Calculated properties

According to r2SCAN, BaZnIn3 in I4mm has a lowest optical phonon at the zone centre (negative if imaginary) of 52.59 cm⁻¹.
According to PET-OMat-S (machine-learned potential), Ga2BP3 in P3m1, no. 156 (uniaxial strain ε = +2.4% along [0001]) has a volume of 17.9 Å³ per atom.
At the rVV10 level, Cu2VTe2S2 in Cmm2 shows a volume of 24.5 Å³ per atom.
At the OFR2 level, Rb3Na3As2 in R-3m, no. 166 (remark: doubtful) shows a hole mass (harmonic mean over directions) of 1.884 m_e.
According to PBE0, Li4ZnAs2 in R-3m has a calculated band gap of 2.01 eV.
According to PBEsol, ZrTaAu8 in Cmmm, no. 65 has a density of states within about 0.2 eV of the Fermi level of 0.508 states/eV per atom.
At the r2SCAN+D3(BJ)-ATM level, CuGaC4P3N in R3m, no. 160 (remark: doubtful: the cell and its end members may not have kept one structure) shows an energy of mixing from CuGaC4N4 and CuGaC4P4 in the P-43m structure of -30.61 meV/atom.
At the r2SCAN level, InGaAlBN4 in I-4, no. 82 shows a static dielectric constant of 11.0.
According to HSE06, Ba2MgInAl6 in C222, no. 21 has a volume of 24.9 Å³ per atom.
According to PBEsol, LiAgGa2Te4 in I-4, no. 82 has an elastic constant C13 of 31.84 GPa, an elastic constant C33 of 50.47 GPa, an elastic constant C44 of 20.31 GPa, a Poisson's ratio (Hill average) of 0.323, a longitudinal speed of sound in a polycrystal of 3.286 km/s and a transverse speed of sound in a polycrystal of 1.679 km/s.
At the TM level, CdPtSn2O6 in Cmmm, no. 65 shows a volume of 12.8 Å³ per atom.
According to r2SCAN+SOC, NbS in I41md, no. 109 has a calculated band gap of 0.00 eV.
At the TM level, Hf2N in I41/amd, no. 141 (fixed Ti2N cell) shows a density of states within about 0.2 eV of the Fermi level of 0.374 states/eV per atom.
At the r2SCAN level, AgGaGeSe4 in I-4 shows a static dielectric constant of 10.2.
At the r2SCAN level, K3NaMoWO8 in P3m1, no. 156 shows a volume of 17.0 Å³ per atom.
According to LDA, MgSiO3 in R3c, no. 161 has a volume of 8.2 Å³ per atom. Experimentally, MgSiO3 (Pbca) has a volume of 10.43 Å³/atom (diffraction).
According to r2SCAN, Li2CdZnSb2 in R3m, no. 160 has a density of 5.220 g/cm³, a mean distance to the nearest neighbour of 2.794 Å, a lattice constant a of 4.609 Å, a lattice constant c of 22.57 Å and a mean distance from the Sb site to its 8 nearest neighbours of 2.824 Å.
At the r2SCAN level, Cd4Se3Te in P3m1 shows a lowest optical phonon at the zone centre (negative if imaginary) of 24.72 cm⁻¹, a mean lattice thermal conductivity at 300 K of 4.611 W/(m K), a lattice thermal conductivity across the c axis at 300 K of 4.784 W/(m K), a lattice thermal conductivity along the c axis at 300 K of 4.265 W/(m K) and a mean lattice thermal conductivity at 300 K with a single isotope of each element of 4.684 W/(m K).
According to SevenNet-l3i5 (machine-learned potential), NbTaV in Imma has a lowest optical phonon at the zone centre (negative if imaginary) of 74.34 cm⁻¹.
At the HSE06 level, CsAlSi in P-6m2, no. 187 (fixed RbAlSi cell) shows a calculated smallest direct gap of 1.026 eV.
At the PBEsol level, TaNb2N in C2/m, no. 12 shows a lowest optical phonon at the zone centre (negative if imaginary) of 126.9 cm⁻¹.
According to rVV10, TaMnTe4 in P2/m, no. 10 (remark: without LO-TO splitting) has a highest zone-center phonon of 205 cm⁻¹.
At the r2SCAN level, Ta2NbWCu2 in Cmmm, no. 65 shows a density of 13.55 g/cm³, a mean distance to the nearest neighbour of 2.718 Å, a lattice constant a of 4.404 Å, a lattice constant b of 13.10 Å, a lattice constant c of 3.252 Å and a mean distance from the Cu site to its 14 nearest neighbours of 2.910 Å.
At the HSE06 level, CaAl2O4 in Fd-3m shows an electron effective mass of 0.37 electron masses.